First-principles data

Sc<sub>6</sub>As<sub>3</sub>Sb<sub>2</sub>Bi (space group #12) was studied in r²SCAN, where its density of states within about 0.4 eV of the Fermi level equals 0.174 states/eV per atom.

AuIn<sub>2</sub> (space group #62) (+2% biaxial strain in the (010) plane) was studied in r²SCAN (remark: doubtful), where its density of states within about 0.4 eV of the Fermi level equals 0.374 states/eV per atom and its energy relative to the unstrained cell equals 4.413 meV/atom.

ZrCo<sub>6</sub>Si<sub>6</sub> (space group #191) (+3.38% shear strain between [1-100] and [0001]) was studied in PBEsol+SOC, where its density of states within about 0.4 eV of the Fermi level equals 0.646 states/eV per atom.

Ta<sub>3</sub>Si<sub>5</sub>C<sub>8</sub> (space group #156) was studied in r²SCAN, where its density of states within about 0.4 eV of the Fermi level equals 0.266 states/eV per atom.

vanadium(II) oxide (VO) (space group #186) was studied in PBEsol, where its density of states within about 0.4 eV of the Fermi level equals 1.030 states/eV per atom and its energy relative to the R-3m structure equals -11.33 meV/atom.

SrY<sub>2</sub>S<sub>3</sub> (space group #164) (P3m1 order with 17% unlike pairs) was studied in PBEsol (remark: doubtful: a label or description may not fit the structure that was computed), where its density of states within about 0.4 eV of the Fermi level equals 0.330 states/eV per atom and its energy relative to the P-3m1 order with 33% unlike pairs equals 7.454 meV/atom.

Ca3V2O7 (space group I4/mmm) was studied in r²SCAN, where its density of states within about 0.4 eV of the Fermi level equals 0.294 states/eV per atom.

Sr<sub>3</sub>CaAg<sub>8</sub> (space group #5) (at 0.5 GPa) was studied in r²SCAN, where its density of states within about 0.4 eV of the Fermi level equals 0.372 states/eV per atom.

Within LDA, NiFeSb<sub>2</sub>O<sub>8</sub> (space group #65) is found to have a density of states within about 0.4 eV of the Fermi level of 0.414 states/eV per atom, a spin polarisation near the Fermi level of -32.74 % and a largest spin moment on one atom of 1.906 μB.

Within r²SCAN, Zr<sub>2</sub>AlO<sub>5</sub> (space group #63) is found to have a density of states within about 0.4 eV of the Fermi level of 0.225 states/eV per atom.

ScCo<sub>2</sub>Sn (space group #123) (P4/mmm order with 33% unlike pairs) was studied in LDA, where its density of states within about 0.4 eV of the Fermi level equals 0.695 states/eV per atom and its largest spin moment on one atom equals 0.000 μB. In the lab, ScCo2Sn (Fm-3m) shows an ordered moment of 0.55 μB (for Co, magnetization at 5 K).

CoNi<sub>2</sub>Cu<sub>3</sub>Sn<sub>6</sub> (space group #156) was studied in r²SCAN, where its density of states within about 0.4 eV of the Fermi level equals 0.462 states/eV per atom.

BaScRhO6 (space group P-31c) (-2% biaxial strain in the (0001) plane) was studied in PBEsol, where its density of states within about 0.4 eV of the Fermi level equals 0.719 states/eV per atom, its spin polarisation near the Fermi level equals 8.63 % and its largest spin moment on one atom equals 0.328 μB.

Within HSE06, Zr<sub>4</sub>Ti<sub>4</sub>Ag<sub>3</sub>Au (space group #107) is found to have a density of states within about 0.4 eV of the Fermi level of 0.530 states/eV per atom.

Ba<sub>4</sub>La<sub>4</sub>Sb<sub>3</sub>As (space group #38) was studied in HSE06, where its density of states within about 0.4 eV of the Fermi level equals 0.813 states/eV per atom.

Within LDA, TaFePt<sub>2</sub> (space group #139) (spins 120° spiral) is found to have a density of states within about 0.4 eV of the Fermi level of 0.778 states/eV per atom, a largest spin moment on one atom of 2.130 μB and an energy relative to the parallel start of 98.85 meV per Fe atom.

Within PBEsol, TaV3O8 (space group R-3) is found to have a density of states within about 0.4 eV of the Fermi level of 0.593 states/eV per atom, a spin polarisation near the Fermi level of 97.41 %, a shear modulus (Hill average) of 78.57 GPa, a Young's modulus (Hill average) of 214.9 GPa, an elastic constant C11 of 411.1 GPa and an elastic constant C12 of 182.1 GPa.

Within r²SCAN, Mg4Sc6HfZr (space group I4/mmm) (-1% biaxial strain in the (001) plane) is found to have a density of states within about 0.4 eV of the Fermi level of 1.005 states/eV per atom, an energy relative to the unstrained cell of 0.837 meV/atom and a mean in-plane stress, positive in tension of -0.546 GPa.

Within HSE06, Co<sub>3</sub>RuNi<sub>4</sub>Si<sub>4</sub> (space group #2) is found to have a density of states within about 0.4 eV of the Fermi level of 0.494 states/eV per atom.

Ni8AuInSn2 (space group P3m1) (at 4 GPa) was studied in PBEsol, where its density of states within about 0.4 eV of the Fermi level equals 0.845 states/eV per atom.

Ru<sub>6</sub>CoSi<sub>7</sub> (space group #123) was studied in LDA (VWN), where its density of states within about 0.4 eV of the Fermi level equals 0.253 states/eV per atom.

MoRu<sub>4</sub>Al<sub>3</sub> (space group #65) was studied in SG4, where its density of states within about 0.4 eV of the Fermi level equals 0.405 states/eV per atom.

Within PBEsol, Cu<sub>4</sub>NiSi<sub>2</sub>S<sub>7</sub> (space group #5) is found to have a density of states within about 0.4 eV of the Fermi level of 0.454 states/eV per atom, a spin polarisation near the Fermi level of -17.54 % and a largest spin moment on one atom of 0.688 μB.

Si<sub>3</sub>CGe<sub>2</sub> (space group #115) was studied in PBEsol+D3(BJ), where its density of states within about 0.4 eV of the Fermi level equals 0.104 states/eV per atom.